PBEsol run on rhombohedral LaFeO₃ [No. 167] (remark: doubtful) finished: volume = 11.2 Å³/atom [expt.: LaFeO3 (Pnma): volume 12.10 Å³/atom (50 K, diffraction)]
PBEsol run on Ga1 N4 Zn3 [No. 215] finished: volume = 11.5 Å³/atom
PBEsol run on Ca1 F6 Pb1 [No. 148] finished: volume = 12.6 Å³/atom
MS1 run on ordered InP₀.₅As₀.₅ [No. 160] finished: volume = 27.4 Å³/atom
r2SCAN+rVV10 run on Ag1 In3 Ni1 [No. 156] finished: volume = 19.5 Å³/atom
PET-OMAD-S (machine-learned potential) run on C2 K1 Pt1 Rb1 [No. 156] finished: volume = 24.5 Å³/atom
PBEsol run on Ge1 Te1 Ti1 [No. 129] finished: volume = 18.8 Å³/atom
PET-OMAD-S (machine-learned potential) run on Al1 Bi1 S3 [No. 11] finished: volume = 22.9 Å³/atom
HISS run on Cd1 Co2 Ge2 [No. 164] finished: volume = 14.3 Å³/atom
r2SCAN run on Ca1 O6 Pb1 Se1 [No. 149] finished: volume = 13.2 Å³/atom
SevenNet-l3i5+D3(BJ) (machine-learned potential) run on CsRbP2F8 [C2] finished: volume = 19.7 Å³/atom
TM run on ε-Ag₃Sn, -0.75% uniaxial strain parallel to [010] finished: volume = 18.1 Å³/atom [expt.: unstrained Ag3Sn (Pmmn): volume 18.49 Å³/atom (diffraction)]
PBEsol run on B2 Cu2 S1 Se3 [No. 5] finished: volume = 15.8 Å³/atom
HISS+SOC run on Al1 N2 W1 [No. 156] finished: volume = 10.9 Å³/atom
HSE06 run on Ca1 Sn2 [No. 164] finished: volume = 30.5 Å³/atom
EAM (force field) run on Ta3AgAu [I4mm] (remark: doubtful: it relaxed to a cell whose proportions differ from the given one's by over 8%) finished: volume = 18.2 Å³/atom
r2SCAN run on C1 O2 [No. 5] finished: volume = 9.1 Å³/atom [expt.: C1 O2 (Pa-3): volume 14.82 Å³/atom (150 K, diffraction)]
PBEsol run on RbBa2TaO5 [Immm] finished: volume = 17.4 Å³/atom
LDA run on Cu1 Ni2 Sn1 [No. 119] finished: volume = 12.4 Å³/atom [expt.: Cu1 Ni2 Sn1 (Fm-3m): volume 13.05 Å³/atom (diffraction)]
rVV10 run on ordered GaSe₀.₅S₀.₅ [No. 156] finished: volume = 24.0 Å³/atom
HSE06 run on Cu1 Nb2 [No. 129] finished: volume = 16.1 Å³/atom
HSE06 run on Pb3SSe2 [I4/mmm] finished: volume = 28.5 Å³/atom
r2SCAN run on Cd2 Mg1 S3 [No. 156], -2% biaxial strain parallel to (0001) finished: volume = 24.0 Å³/atom
PET-OMat-S (machine-learned potential) run on Ag1 Ca10 Cu1 [No. 139], -1.2% biaxial strain parallel to (110) finished: volume = 35.2 Å³/atom